Simulation summary

r2SCAN+D3(BJ) gives NbS2H (space group #160) a bulk modulus of 60 GPa.
DFT-PBEsol predicts that K2ZnCdF6 (potassium zinc cadmium fluoride) (space group #123) ((1+1) SL) has a volume of 15.2 Å³/atom.
DFT-HSE06 gives Sr2MnZnO2SeS (space group P3m1) (1 + 1 superlattice) a net moment of 0.62 μB/atom.
MACE-MPA-0 (machine-learned potential) predicts that LuScMn2Ru2Ge4 (space group #21) has an energy of formation of -0.53 eV/atom.
DFT-r2SCAN predicts that WB4 (space group Immm) has a density of states within about 0.4 eV of the Fermi level of 0.088 states/eV per atom.
Experiment gives TaIr3 (Pm-3m) a volume of 14.67 Å³/atom (diffraction). DFT-PBEsol predicts that TaIr3 (space group P63/mmc) has a volume of 14.7 Å³/atom.
HSE06+D3(BJ) predicts that an ultrathin sheet of Ni3GeTe2 (parallel-stacked bilayer, Te on top of Ge) has a work function of 4.48 eV.
DFT-PBEsol predicts that intermetallic W4Cr (space group #166) has a volume of 14.9 Å³/atom.
PBEsol+DMFT gives CoFeAl4 (space group P4/mmm) a largest lasting moment of a d shell in the paramagnet of 0.343 μB, a largest instantaneous moment of a d shell of 1.613 μB and a mass enhancement of the quasiparticles of 1.657.
PBEsol+SOC gives CsLaS2 (cesium lanthanum sulfide) (space group #166) a mean electron mass of 0.55 m_e.
When CsCdBr3 (P63/mmc) is measured, the formation enthalpy is -743 kJ/mol, or -1.54 eV/atom (powder, 298.1 K, solution calorimetry). SOGGA gives CsCdBr3 (space group P63/mmc) an energy of formation of -1.38 eV/atom.
DFT-r2SCAN gives Fe3CuBi2Sb2Te4 (space group #6) ((1+1) SL) (remark: not the ground state) an energy of formation of 0.15 eV/atom.